Computed values

compound, space group, system, observed, theory, remark, volume [Å³/atom]
In2Ti5, "C2/m, monoclinic", uniaxially strained by -2% along [001], -, PBEsol, -, 17.5
Sc2NbB6, P6/mmm, -, -, PBEsol, -, 9.4
wurtzite-stannite copper cadmium germanium sulfide, "Pmn2_1, orthorhombic", uniaxially strained by +1.6% along [001], unstrained Cu2CdGeS4 (Pmn21): volume 19.85 Å³/atom (diffraction), PET-OMAD-S (machine-learned potential), -, 19.5
NiPt, Pmma, at 3 GPa, -, CHGNet 0.3.0 (machine-learned potential), -, 13.2
Y3Au2Pd3, P-62m, -, -, r²SCAN, -, 21.1
CuAuAl2Te4, I-4, at 2 GPa, -, r²SCAN, -, 27.7
Mo3Ru, "P2_1/m, monoclinic", at 3 GPa, -, PBEsol, -, 14.9
ordered CuS0.5Te0.5, "R3m, rhombohedral", -, -, PBEsol, -, 20.0
SrIn2O4, C2/m, -, SrIn2O4 (Pnma): volume 13.10 Å³/atom (diffraction), rev-vdW-DF2, doubtful: it relaxed to a cell whose proportions differ from the given one's by over 8%, 14.0
Cu2SrO2, "I4_1/amd, tetragonal", -, -, PBEsol, -, 14.4
AlZnPSe, "R3m, rhombohedral", -, -, PBEsol, -, 21.3
NiPt2PdGe2, "P3m1, trigonal", -, -, LDA, -, 14.5